First-principles data

We ran MEAM (force field) on manganese (Mn) (I4/mmm) (at 6 gigapascals) and found that its volume is 12.0 Å³ per atom. Measurements on Mn (I-43m) at ambient pressure find a volume of 12.21 Å³/atom (298 K, diffraction).